Formula & Space group & Case & Theory & Remark & Result & expt. \\
\hline
Ga & Cmcm & at 6 GPa & GGA-PBEsol & - & unit-cell parameter a 2.673 Å; c 3.187 Å; ρ_calc 6.899 g/cm3; average nearest-neighbour interatomic distance 2.633 Å; shortest Ga nearest-neighbour distance 2.633 Å; d_max from Ga to its first coordination shell 2.779 Å & Ga (Cmcm): a = 2.9, b = 8.13, c = 3.17 Å (257 K, diffraction, on the paper's own axes); Ga (complex, Cmce) at ambient pressure: density 5.91 g/cm³ (298 K) \\
In3O2 & R-3m & - & r²SCAN & doubtful: two programs disagree under PBEsol & c 28.89 Å & - \\
CaPtSe6 & P-1 & - & GGA-PBEsol & - & V/N 27.2 Å3/atom & - \\
ZrV2NbN4 & P4/mmm & - & rVV10+SOC & not the ground state & net magnetic moment μ 0.32 μB per atom & - \\